{"formula": "PbBr3", "sg": "C2/m, no. 12", "case": "+3.38% shear, axes [100] and [010]", "xc": "rev-vdW-DF2", "calculated smallest valence-to-conduction band gap at the same k-point [eV]": 1.786}
{"formula": "Pb2SnS2Te", "sg": "P-3m1, no. 164", "xc": "MACE-MPA-0 (machine-learned potential)", "shear modulus (VRH average) [GPa]": 21.69, "Young's modulus (Voigt–Reuss–Hill average) [GPa]": 56.11, "stiffness matrix element C11 [GPa]": 74.83, "stiffness matrix element C12 [GPa]": 27.56, "stiffness matrix element C13 [GPa]": 36.64, "stiffness matrix element C33 [GPa]": 57.26}
{"formula": "Sr2BiSbO6", "sg": "R-3, no. 148", "xc": "DFT (r2SCAN)", "hole effective mass m_h* harmonically averaged over directions [m_0]": 1.058, "largest normal-mode wavenumber at the simulation cell's Brillouin-zone center [cm^-1]": 683.8}
{"formula": "YZr2N3", "sg": "I4/mmm", "xc": "PET-MAD-S 1.6 (machine-learned potential)", "remark": "without LO-TO splitting", "maximum zone-center phonon frequency (no LO-TO splitting) [cm^-1]": 507}
{"formula": "ordered In0.5Al0.5Bi", "sg": "I-42d, no. 122", "xc": "hybrid DFT (HSE06)", "calculated E_g [eV]": 0.0}
{"formula": "SrCaC2O6", "sg": "R-3, no. 148", "xc": "BLYP", "hole effective mass m_h* harmonically averaged over directions [m_0]": 2.840}
{"formula": "PtCu2Al", "sg": "I-4m2, no. 119", "xc": "hybrid DFT (HSE06)", "cell volume per atom [Å^3/atom]": 13}
{"formula": "Ca4SbCl5", "sg": "Immm", "xc": "rMS-RPBEl", "calculated smallest valence-to-conduction band gap at the same k-point [eV]": 1.827}
{"formula": "RuTeSe", "sg": "Pmn2_1, no. 31", "xc": "mTASK", "hole effective mass m_h* harmonically averaged over directions [m_0]": 0.538}
{"formula": "YNi2Si2", "sg": "I4/mmm, no. 139", "xc": "MACE-MPA-0 (machine-learned potential)", "cell volume per atom [Å^3/atom]": 15, "experiment": "volume 14.97 Å³/atom (diffraction)"}
{"formula": "ZnLuGaSe2STe", "sg": "P1, no. 1", "xc": "DFT-PBEsol", "remark": "without LO-TO splitting", "maximum zone-center phonon frequency (no LO-TO splitting) [cm^-1]": 325}
{"formula": "AcAgOS", "sg": "P4/nmm, no. 129", "xc": "vdW-DF-cx", "frequency of the lowest Γ-point optical mode (negative values denote imaginary frequencies) [cm^-1]": 43.30}
{"formula": "CdHg3Se4", "sg": "R3m", "case": "at 0.5 GPa", "xc": "HISS", "cell volume per atom [Å^3/atom]": 28}
{"formula": "SnH4", "sg": "C2/c", "xc": "optPBE-vdW", "frequency of the lowest Γ-point optical mode (negative values denote imaginary frequencies) [cm^-1]": 25.54}
{"formula": "Sc6HfZrCu4", "sg": "I4/mmm", "xc": "DFT-PBEsol", "heat of formation [eV/atom]": -0.2}
{"formula": "LuScIn2N4", "sg": "R-3m, no. 166", "xc": "DFT-PBEsol", "frequency of the lowest Γ-point optical mode (negative values denote imaginary frequencies) [cm^-1]": 74.23, "mean high-frequency relative permittivity": 9.065, "directionally averaged lattice thermal conductivity κ_L at 300 K [W/(m·K)]": 8.371, "lattice thermal conductivity κ_⊥ (normal to c) at 300 K [W/(m·K)]": 9.560, "lattice thermal conductivity parallel to c (300 K) [W/(m·K)]": 5.994, "Tr(κ_L)/3 at 300 K with zero isotopic mass variance [W/(m·K)]": 8.380}
{"formula": "CsPbO6I", "sg": "P312, no. 149", "xc": "PBEsol+D3", "heat of formation [eV/atom]": -0.9}
{"formula": "Cd2HgZn2Te5", "sg": "R3m, no. 160", "xc": "DFT (r2SCAN)", "frequency of the lowest Γ-point optical mode (negative values denote imaginary frequencies) [cm^-1]": 19.87, "lattice thermal conductivity κ_⊥ (normal to c) at 300 K [W/(m·K)]": 2.458}
{"formula": "La2Zr2O7", "sg": "C2/m", "xc": "DFT-PBEsol", "remark": "without LO-TO splitting", "maximum zone-center phonon frequency (no LO-TO splitting) [cm^-1]": 773}
{"formula": "Zr2CrAu", "sg": "Fm-3m, no. 225", "case": "using the Zr2MoAu cell parameters", "xc": "PET-OMat-S (machine-learned potential)", "frequency of the lowest Γ-point optical mode (negative values denote imaginary frequencies) [cm^-1]": 98.19}
{"formula": "MnRu4Ga3", "sg": "R-3m, no. 166", "xc": "DFT (r2SCAN)", "remark": "not the ground state", "calculated E_g [eV]": 0.0}
{"formula": "CsRbNa2S2", "sg": "P4mm", "xc": "DFT (r2SCAN)", "conduction-band effective mass [m_0]": 0.30}
{"formula": "Mo6RhNi", "sg": "Pm-3, no. 200", "xc": "MACE-MPA-0 (machine-learned potential)", "isotropic aggregate V_P [km/s]": 6.211, "transverse acoustic velocity v_T in polycrystalline form [km/s]": 2.902, "elastic-constant Debye temperature T_D [K]": 394.5}
{"formula": "WTiSi3C5", "sg": "P3m1", "xc": "LAK", "heat of formation [eV/atom]": 0.0}
{"formula": "SiS2", "sg": "P4_2/nmc, no. 137", "case": "using the GeS2 cell parameters", "xc": "DD-PBE0", "calculated smallest valence-to-conduction band gap at the same k-point [eV]": 3.193}
{"formula": "MgCdZnO3", "sg": "P6_3mc, no. 186", "xc": "DFT-PBEsol", "remark": "doubtful", "mean high-frequency relative permittivity": 5.249, "directionally averaged lattice thermal conductivity κ_L at 300 K [W/(m·K)]": 13.90, "lattice thermal conductivity κ_⊥ (normal to c) at 300 K [W/(m·K)]": 17.14, "lattice thermal conductivity parallel to c (300 K) [W/(m·K)]": 7.414, "Tr(κ_L)/3 at 300 K with zero isotopic mass variance [W/(m·K)]": 14.63, "static refractive index n(0) averaged over directions": 2.291}
{"formula": "Ag2B", "sg": "P-3m1", "xc": "hybrid DFT (HSE06)", "density of states within about 0.2 eV of the Fermi energy [states/eV per atom]": 0.234}
{"formula": "Zr5C2N3", "sg": "P-6m2", "case": "on the lattice of Nb5C2N3", "xc": "DFT (r2SCAN)", "⟨d_NN⟩ [Å]": 2.233, "average nearest-neighbor distance at the 6-coordinate Zr site [Å]": 2.244}
{"formula": "ZnIn2Se4", "sg": "P-42m, no. 111", "case": "(001) biaxial strain, ε = +1%", "xc": "evGW0@PBEsol", "calculated E_g [eV]": 1.7, "experiment": "unstrained ZnIn2Se4 (defect chalcopyrite, I-4): band gap 1.82 eV (photoelectric)"}
{"formula": "KLi2Ag2NBr2", "sg": "R-3m, no. 166", "xc": "PET-OMat-S (machine-learned potential)", "bulk modulus K [GPa]": 32}
{"formula": "Sc2RhZn", "sg": "P4/mmm", "xc": "DFT-PBEsol", "remark": "doubtful", "mean Fermi speed [10⁵ m/s]": 3.449, "polarization-averaged intraband plasma energy [eV]": 4.960, "in-plane Drude plasma frequency [eV]": 4.955}
{"formula": "Ti6Al2As", "sg": "P-62m", "xc": "DFT-PBEsol", "bulk resistivity at room temperature [uOhm cm]": 40}